First-principles data

crystal; symmetry; system; method; volume [Å³/atom]; measured
Sn3Ge5; No. 8; +3% biaxial strain in the (001) plane; DFT-PBEsol; 28.1; -
PbSn4Te5; R-3m; -; BLYP; 36.4; -
rock-salt InAs; Fm-3m; +1% biaxial strain in the (001) plane; HISS; 22.8; unstrained InAs (F-43m): volume = 27.79 Å³/atom (diffraction)
MgCN2; No. 166; -2% biaxial strain in the (0001) plane; DFT-r2SCAN; 10.5; -
Ni4TiGe3; No. 229; -; DFT-PBEsol; 12.4; -
LuInSe2; R3m; -0.5% biaxial strain in the (0001) plane; HISS; 27.6; -
IrRu3; No. 194; -; DFT-PBEsol; 13.5; -
In2B2AsP3; Pm; -; r2SCAN+SOC; 18.4; -
KCO3; R-3c; -; TM; 17.0; KCO3 (P21/c): volume = 14.96 Å³/atom (diffraction)
W3Ti; No. 25; -; r2SCAN+rVV10+SOC; 16.0; -
Ca2PdSe; No. 166; -; PET-OMat-S (machine-learned potential); 26.3; -
KGdTe2; R-3m; +1.6% uniaxial strain along [0001]; DFT-PBEsol; 35.1; unstrained KGdTe2 (R-3m): volume = 35.66 Å³/atom (diffraction)
Ta3NbW2; No. 123; -; r2SCAN+rVV10; 17.1; -
LiLuOS; No. 129; -; optB88-vdW; 15.2; -
IrInS; No. 31; -; SOGGA; 17.8; -
TaRh2Zn; No. 139; -; DFT-HSE06; 14.5; -
SnSe2; No. 115; -; optB88-vdW; 31.7; SnSe2 (P-3m1): volume = 25.73 Å³/atom (diffraction)
W2Si; No. 140; -; PET-MAD-S 1.6 (machine-learned potential); 14.4; -
LaY3Co4; No. 44; -; DFT-r2SCAN; 21.4; -
rock-salt SrO; -; -; r2SCAN+D4; 17.1; volume = 17.18 Å³/atom (diffraction)
CaAg2Ga; No. 166; -; PET-OMAD-S (machine-learned potential); 20.7; -
In4AsBi3; No. 215; -; r2SCAN+D3(BJ)+SOC; 35.5; -
LaPd4Ag2; No. 139; -; DFT-r2SCAN; 18.2; -
rutile GeO2; No. 136; -2.25% biaxial strain in the (110) plane; OFR2; 9.1; unstrained GeO2 (P42/mnm): volume = 9.21 Å³/atom (diffraction)
TaWMoRh; No. 99; -; DFT-PBEsol; 15.6; -
IrRhZnSn; No. 216; -; DFT-r2SCAN; 15.1; -
RbLiCd3O4; No. 8; -; MACE-MPA-0 (machine-learned potential); 16.4; -
Si4GeSn3; Cmm2; -; DFT-HSE06; 25.4; -
Ba4P2O; No. 64; -; r2SCAN+D3(BJ)-ATM; 31.5; -
In5AlN4As2; No. 156; -; DFT-HSE06; 18.3; -
Sc4Se5S; Pm; -; DFT-HSE06; 24.3; -
FeCu2Pt; No. 123; -; MACE-MPA-0 (machine-learned potential); 13.2; -